DFT results

Task: estimate the PET-OMat-S (machine-learned potential) result for Ga5P3As2 in Cm (remark: without LO-TO splitting).
Answer: highest phonon wavenumber at q = 0 (without LO–TO splitting) 354 cm^-1

Task: estimate the rigid-ion Morse (force field) result for Ba2TiSnO6 in Fm-3m (-1.2% biaxial strain in the (001) plane) (remark: without LO-TO splitting).
Answer: highest phonon wavenumber at q = 0 (without LO–TO splitting) 816 cm^-1

Q: What does LDA give for V4CN3 in Cmmm (remark: without LO-TO splitting)?
A: The highest phonon wavenumber at q = 0 (without LO–TO splitting) is 737 cm^-1.

In experiments on unstrained GaN (F-43m), the highest zone-centre phonon is 552 cm⁻¹.
Task: estimate the r²SCAN result for zinc-blende GaN in F-43m (+3% biaxial strain in the (001) plane) (remark: without LO-TO splitting).
Answer: highest phonon wavenumber at q = 0 (without LO–TO splitting) 528 cm^-1

Task: estimate the PET-OMat-S (machine-learned potential) result for La2V2O9 in C2/m (remark: without LO-TO splitting).
Answer: highest phonon wavenumber at q = 0 (without LO–TO splitting) 764 cm^-1

Q: What does EAM (force field) give for Mg2Pb in Fm-3m (-1.5% uniaxial strain along [001]) (remark: without LO-TO splitting)?
A: The highest phonon wavenumber at q = 0 (without LO–TO splitting) is 162 cm^-1.

Task: estimate the PBE result for Sr2TiSnO6 in I4/m (at 2 GPa) (remark: without LO-TO splitting).
Answer: highest phonon wavenumber at q = 0 (without LO–TO splitting) 767 cm^-1

Task: estimate the MACE-MPA-0 (machine-learned potential) result for ScPb2BiO6 in Amm2 (remark: without LO-TO splitting).
Answer: highest phonon wavenumber at q = 0 (without LO–TO splitting) 570 cm^-1